DFT results

compound; space group; case; theory; remark; result; experiment
WZ aluminum arsenide; -; (11-20) facet, 8.0 Å slab; WC; doubtful: it includes the strain energy of another functional's geometry; surface energy per unit area 0.75 J/m2; -
LaIrSi3; I4mm; -; LDA; -; density of states within about 0.2 eV of the Fermi energy 0.305 states/eV per atom; -
NaBi; P4/mmm; -; PBEsol; -; "a-axis lattice constant 3.400 Å; c 4.811 Å"; a = 3.46, c = 4.8 Å (powder)
Al2 Ni1; P-3m1, no. 164; -; WC; -; "density of states within about 0.2 eV of the Fermi energy 0.384 states/eV per atom; average Fermi velocity 6.303 10⁵ m/s"; -